DFT results

## orthorhombic SnSiO4 (space group Cmmm, #65), ε_biax = +0.5% in the (010) plane
SevenNet-l3i5 (machine-learned potential) results
atomic volume: 10 Å³/atom

## monoclinic PdAu4Cu3Sn4 (space group C2/m, #12), uniaxial [010] strain of +0.8%
GGA-PBE results
atomic volume: 19 Å³/atom

## tetragonal ZrTiO4 (space group P-4m2, #115), under an applied pressure of 2.5 GPa
rSCAN results
atomic volume: 10 Å³/atom

## orthorhombic Zr4SiC (space group Imma, #74)
GGA-PBE results
atomic volume: 20 Å³/atom

## tetragonal HfGeO4 (space group P-4m2, #115), under an applied pressure of 16 GPa
PET-OMat-S+D3(BJ) (machine-learned potential) results
atomic volume: 10 Å³/atom
lab value: HfGeO4 (I41/a) at ambient pressure: volume = 10.34 Å³/atom (diffraction)

## HgTe (space group P3221)
GGA-PBE results
remark: doubtful
atomic volume: 34 Å³/atom
lab value: HgTe (F-43m): volume = 34.01 Å³/atom (diffraction)

## trigonal Ga4Al2NAs5 (space group P3m1, #156)
GFN1-xTB (tight binding) results
atomic volume: 21 Å³/atom

## monoclinic HfTiTa2Si8 (space group Pm, #6), ε_biax = -2.4% in the (001) plane
r²SCAN results
atomic volume: 15 Å³/atom

## vacancy-ordered double perovskite Cs2TeCl6 (space group Fm-3m), -0.5% uniaxial strain along [110]
PET-MAD-S 1.6 (machine-learned potential) results
atomic volume: 33 Å³/atom
lab value: unstrained Cs2TeCl6 (Fm-3m): volume = 31.65 Å³/atom (diffraction)

## defect chalcopyrite HgGa2Se4 (space group I-4), +0.75% uniaxial strain along [001]
GGA-PBEsol results
atomic volume: 25 Å³/atom

## tetragonal SrTiB4C4 (space group P4/m, #83)
GGA-PBEsol results
atomic volume: 10 Å³/atom

## rhombohedral MgSiN2 (space group R3m, #160)
DFT-LDA results
atomic volume: 11 Å³/atom